Calculated properties

MgZnO2 in R-3m, -0.8% uniaxial strain along [1-100]; PBEsol; unit-cell parameter c: 14.64 Å; ρ_calc: 5.319 g/cm3; mean NN distance: 2.099 Å; shortest center-to-vertex distance in the O coordination polyhedron: 2.091 Å; longest center-to-vertex distance in the O coordination polyhedron: 2.144 Å; ⟨ε⊥⟩: 0.218 %
PbHgO2 in R-3m; PBEsol (remark: doubtful); unit-cell parameter c: 19.49 Å
calcite-type MgCO3, -0.8% biaxial strain in the (10-10) plane; PBEsol; unit-cell parameter c: 14.77 Å; ρ_calc: 3.050 g/cm3; mean NN distance: 1.450 Å; shortest center-to-vertex distance in the C coordination polyhedron: 1.291 Å; longest center-to-vertex distance in the C coordination polyhedron: 1.292 Å; strain perpendicular to the (10-10) plane: 0.475 % [measured: unstrained MgCO3 (R-3c): a = 4.632, c = 14.991 Å, density = 3.04 g/cm³ (298 K)]
3R-CaSi2, +2.4% uniaxial strain along [1-100]; PBEsol; unit-cell parameter c: 15.61 Å; ρ_calc: 2.403 g/cm3; mean NN distance: 2.630 Å; shortest center-to-vertex distance in the Si coordination polyhedron: 2.413 Å; longest center-to-vertex distance in the Si coordination polyhedron: 2.432 Å; ⟨ε⊥⟩: -0.513 % [measured: unstrained CaSi2 (3-layer polytype, R-3m): a = 3.825, c = 15.882 Å (powder X-ray diffraction); unstrained CaSi2 (C12, R-3m): density = 2.5 g/cm³]
Al2BP3 in I-4m2, +1% uniaxial strain along [100]; PBEsol; unit-cell parameter c: 15.95 Å; ρ_calc: 2.517 g/cm3; mean NN distance: 2.204 Å; shortest center-to-vertex distance in the B coordination polyhedron: 2.087 Å; longest center-to-vertex distance in the B coordination polyhedron: 2.102 Å; ⟨ε⊥⟩: -0.207 %
alpha-B, -2.4% biaxial strain in the (10-10) plane; PBEsol; unit-cell parameter c: 12.21 Å; ρ_calc: 2.612 g/cm3; mean NN distance: 1.696 Å; shortest center-to-vertex distance in the B coordination polyhedron: 1.633 Å; longest center-to-vertex distance in the B coordination polyhedron: 1.994 Å; strain perpendicular to the (10-10) plane: 0.787 % [measured: unstrained B (rhombohedral, R-3m): density = 2.3 g/cm³ (293 K); unstrained B (α-rhombohedral, R-3m): a = 4.908, c = 12.567 Å (hexagonal axes)]
BaCO3 in R3m, +4.5% uniaxial strain along [0001]; r2SCAN (remark: doubtful); unit-cell parameter c: 9.369 Å
Au2PdSn in P-6m2; r2SCAN (remark: doubtful); unit-cell parameter c: 5.597 Å
AlB2N3 in I-4m2, +1% biaxial strain in the (100) plane; PBEsol; unit-cell parameter c: 12.04 Å; ρ_calc: 3.388 g/cm3; mean NN distance: 1.652 Å; shortest center-to-vertex distance in the B coordination polyhedron: 1.609 Å; longest center-to-vertex distance in the B coordination polyhedron: 1.633 Å; strain perpendicular to the (100) plane: -0.300 %
NaTaN2 in R-3m, -2.4% biaxial strain in the (11-20) plane; r2SCAN; unit-cell parameter c: 16.48 Å; ρ_calc: 8.436 g/cm3; mean NN distance: 2.161 Å; shortest center-to-vertex distance in the N coordination polyhedron: 2.077 Å; longest center-to-vertex distance in the N coordination polyhedron: 2.105 Å; strain perpendicular to the (11-20) plane: 0.764 % [measured: unstrained NaTaN2 (R-3m): a = 3.13, c = 17.013 Å (293 K, powder X-ray diffraction)]
NaHF2 in R-3m; r2SCAN; unit-cell parameter c: 13.75 Å; ρ_calc: 2.248 g/cm3; mean NN distance: 1.422 Å [measured: a = 3.468, c = 13.76 Å (298 K, X-ray powder diffraction with a tungsten internal standard), density = 2.14 g/cm³]
KO3Cl phase II in R3m; r2SCAN (remark: doubtful); unit-cell parameter c: 8.343 Å
MgZn2O3 in I-4m2, +2% biaxial strain in the (100) plane; PBEsol; unit-cell parameter c: 13.79 Å; ρ_calc: 4.640 g/cm3; mean NN distance: 1.985 Å; shortest center-to-vertex distance in the Zn coordination polyhedron: 1.988 Å; longest center-to-vertex distance in the Zn coordination polyhedron: 1.998 Å; strain perpendicular to the (100) plane: -1.736 %
tetragonal BaO2 in I4/mmm, +2.4% biaxial strain in the (001) plane; PBEsol (remark: doubtful); unit-cell parameter c: 6.674 Å; shortest center-to-vertex distance in the Ba coordination polyhedron: 2.599 Å [measured: unstrained BaO2 (I4/mmm): a = 3.802, c = 6.779 Å (diffraction)]
LiC in Immm, at 4 GPa; r2SCAN (remark: doubtful); unit-cell parameter c: 5.173 Å [measured: LiC (Immm): a = 3.656, b = 4.834, c = 5.442 Å (single crystal, powder X-ray diffraction, on the paper's own axes)]
InAlP2 in P-4m2, -2.4% uniaxial strain along [100]; PBEsol; unit-cell parameter c: 5.736 Å; ρ_calc: 3.759 g/cm3; mean NN distance: 2.409 Å; shortest center-to-vertex distance in the In coordination polyhedron: 2.516 Å; longest center-to-vertex distance in the In coordination polyhedron: 2.524 Å; ⟨ε⊥⟩: 0.666 %